monoclinic MoO3 (molybdic oxide) in P21, #4 by r²SCAN → net magnetic moment 0.00 μB per atom
hexagonal BaRuO3 (barium ruthenium trioxide) in P63/mmc, #194 by r²SCAN → mean surface energy of the equilibrium shape 0.90 J/m², share of the equilibrium shape on its main form of face 40 %, flatness of the equilibrium shape 1, formation energy of a 5 nm particle -1.928 eV per atom
rhombohedral Sn32GeS7F48 in R3, #146 by r²SCAN → net magnetic moment 0.00 μB per atom
monoclinic BaSr11Fe8O24 in C2/m, #12, point defect O_i by r2SCAN+U → volume that one added O atom takes up -0.2 Å³, change of the cell's net moment with one O atom added 0.79 μB, size of the change of volume on adding one O atom 0.2 Å³
monoclinic Ta6Ga2Ge9As(11-1) surface in C2, #5 by r²SCAN → surface energy 1.65 J/m²
rhombohedral PbZrO3 (lead zirconium oxide) in R-3, #148, (0001) surface by r²SCAN → surface energy 0.05 J/m²
monoclinic K15BaO(CN2)7(OH) in Cm, #8 by r2SCAN+rVV10 → bulk modulus 36 GPa
trigonal ZnAlPS in P3m1, #156 by HSEsol → formation energy -0.84 eV per atom
cubic HfRe(311) surface in Fd-3m, #227 by GGA-PBEsol → work function 3.82 eV
rutile HfO2 in P42/mnm by r²SCAN → shear modulus 109 GPa, Young's modulus 281 GPa [observed: HfO2 (P21/c): shear modulus = 109.2 GPa (powder, sonic resonance at room temperature); HfO2 (phase not stated): Young's modulus = 220 GPa]
Mg6AuCd6Sn12P23 in P1 by HSEsol → density 4.42 g/cm³
NaTaPd6 in P4/mmm, (110) surface by r²SCAN → surface energy 1.54 J/m²
famatinite Cu3SbS4(102) surface in I-42m, #121 by RPBE → adsorption energy of O by RPBE 1.84 eV, adsorption energy of OOH by RPBE 4.12 eV, adsorption energy of O less that of OOH by RPBE -2.28 eV
monoclinic La3AgO6 in P2/m, #10 by r²SCAN → net magnetic moment 0.00 μB per atom
TiTa2W5Hg in P4/nmm by r²SCAN → formation energy -0.10 eV per atom
orthorhombic Ca7Al4Ge6(151) surface in Cmmm, #65 by r²SCAN → surface energy 0.75 J/m²
hexagonal Pd6Ge2S in P-62m, #189 by r2SCAN+rVV10 → net magnetic moment 0.00 μB per atom
Sc2Ti12W4B4C17 in R-3m by r²SCAN → density 6.95 g/cm³, cohesive energy 7.09 eV/atom, states at Fermi level 0.222 per eV per atom
monoclinic VW6MnZn8Al16 in P2/m, #10 by r2SCAN+rVV10 → shear modulus 108 GPa, Young's modulus 261 GPa
Ta2MoS6 in P63/mcm by r²SCAN → bulk modulus 41 GPa
cubic Sr3SnSe4 in I-43m, #217 by G0W0@r2SCAN (with r2SCAN's spin-orbit coupling added) → theoretical least direct gap by G0W0 with spin-orbit coupling 3.20 eV, theoretical excess of the least direct gap over the band gap by G0W0 with spin-orbit coupling 0.00 eV
orthorhombic TiFeOs2Al2 in Cmmm, #65 by r²SCAN → volume 13.6 Å³ per atom
rhombohedral La6Ge(OH)2As4 in R-3m, #166, spin-unpolarized by r2SCAN+D4 → density 5.41 g/cm³, states at Fermi level 0.235 per eV per atom
CaCu7O12 in Im-3 by r²SCAN → net magnetic moment 0.00 μB per atom